Calculated properties

MACE-MPA-0 (machine-learned potential) run on Zr₄CN₃ (No. 221) finished: shear modulus (Hill average) = 156.9 GPa, Young's modulus (Hill average) = 388.2 GPa, energy of mixing from ZrN and ZrC in the Fm-3m structure = -54.84 meV/atom, Poisson's ratio (Hill average) = 0.237, longitudinal speed of sound in a polycrystal = 8.049 km/s, transverse speed of sound in a polycrystal = 4.726 km/s
PBE0@PBE run on Bi₃SbS₆, neutral S monovacancy (site 3 of 6) in a sheet, 30-atom supercell (remark: doubtful) finished: electron affinity = 3.72 eV
rigid-ion Morse (force field) run on LiCuO (No. 139) finished: volume = 11.8 Å³ per atom [experimental value: volume = 11.50 Å³/atom (diffraction)]
DFT (PBE) run on InBi (P4/nmm), (100) surface, 12.2 Å film (remark: doubtful) finished: density of states within about 0.2 eV of the Fermi level = 0.534 states/eV per atom